Within MACE-MPA-0 (machine-learned potential), Ga2Al3Sb4As (No. 44) is found to have a cell volume per atom of 28 Å3/atom.

Within DFT-r2SCAN, titanium carbide (No. 186) is found to have a cell volume per atom of 12 Å3/atom. Measurements on TiC (Fm-3m) find a volume of 10.13 Å³/atom (diffraction).

body-centered cubic lead was studied in DFT-r2SCAN, where its cell volume per atom equals 31 Å3/atom. In the lab, Pb (Fm-3m) shows a volume of 30.32 Å³/atom (diffraction).

Pb2BiTaO6 (No. 123) was studied in MACE-MPA-0 (machine-learned potential), where its cell volume per atom equals 16 Å3/atom.

Within DFT-PBE, BaCu2PBr (I4mm) is found to have a cell volume per atom of 25 Å3/atom.

cristobalite-type BAsO4 (I-4) (+1.5% biaxial strain in the (001) plane) was studied in DFT-PBEsol, where its cell volume per atom equals 12 Å3/atom. In the lab, unstrained BAsO4 (I-4) shows a volume of 11.26 Å³/atom (diffraction).

Within DFT-PBEsol, Sn3Pb3Si2 (No. 156) is found to have a cell volume per atom of 33 Å3/atom.

TiPtNi2Si8 (No. 65) was studied in DFT-PBEsol, where its cell volume per atom equals 14 Å3/atom.